Q: What does r²SCAN give for SrPtGe3 (space group I4mm)?
A: The mean atomic volume is 21 A^3/atom.

Q: What does r²SCAN give for Li12Zn3Al3Sn2 (space group No. 160)?
A: The mean atomic volume is 16 A^3/atom.

Q: What does r²SCAN give for YMgGa (space group P-62m)?
A: The mean atomic volume is 22 A^3/atom.
Experiment gives it a volume of 22.47 Å³/atom (293 K, diffraction).

Task: estimate the r²SCAN result for HfTiO (space group No. 156).
Answer: mean atomic volume 14 A^3/atom